Simulation summary

Compound & Space group & Method & B0 [GPa] & observed \\
\hline
monoclinic Sr₂CN₂BrI & Cm & PBEsol & 28 & - \\
rhombohedral sodium lithium rhodium chloride (Na₂LiRhCl₆) & R3 & PBEsol & 16 & - \\
CsH2SI & Pmma & PBEsol & 6 & - \\
HfSc3Pd2Au6 & I4mm & PBEsol & 149 & - \\
PtNiGeSi & Pmm2 & PBEsol & 172 & - \\
Sn7C & P-43m & PET-OMAD-S (machine-learned potential) & 53 & - \\
Cu2Si & Fm-3m & HSE06 & 112 & - \\
tetragonal TaIr₂Cu intermetallic & I4/mmm & PET-OMat-S (machine-learned potential) & 255 & - \\
tetragonal CSi₉ & I-4 & PET-OMAD-S (machine-learned potential) & 105 & - \\
monoclinic Rh₂CoNi intermetallic & C2/m & SevenNet-l3i5 (machine-learned potential) & 167 & - \\
tetragonal RuRh₃ intermetallic & P4/mmm & PBEsol & 308 & - \\
cubic gadolinium scandium nitride (Gd₃ScN) & Pm-3m & r2SCAN & 70 & - \\
Ti8Ni2AgPd & I4/mmm & MACE-MPA-0 (machine-learned potential) & 139 & - \\
orthorhombic Ge₂Sn₂Si₃C & Amm2 & PET-MAD-S 1.6 (machine-learned potential) & 75 & - \\
monoclinic Sr₂PdIn₃ intermetallic & Cm & PBEsol & 48 & - \\
Ba3GeN & Pm-3m & PET-OMAD-S (machine-learned potential) & 34 & - \\
TiTaB2 & Amm2 & SevenNet-l3i5 (machine-learned potential) & 226 & - \\
tetragonal sodium magnesium indium sulfide (NaMg₂InS₄) & I-42m & PBEsol & 47 & - \\
SrAl2Y & Fm-3m & LDA & 52 & - \\
rhombohedral magnesium gold nitride (Mg₂AuN) & R3m & PET-MAD-S 1.6 (machine-learned potential) & 89 & - \\
MnNi4 & Immm & PBEsol & 163 & - \\
trigonal Ba₂Pt₃ intermetallic & P-3m1 & PBEsol & 32 & - \\
monoclinic potassium tin magnesium telluride (K₂SnMg₂Te₄) & C2/m & PBEsol & 21 & - \\
orthorhombic gallium sulfide (Ga₂S₃) & Imm2 & PET-OMAD-S (machine-learned potential) & 31 & Ga2S3 (Cc): bulk modulus 49 GPa (powder, high-pressure X-ray diffraction data of Lai et al.) \\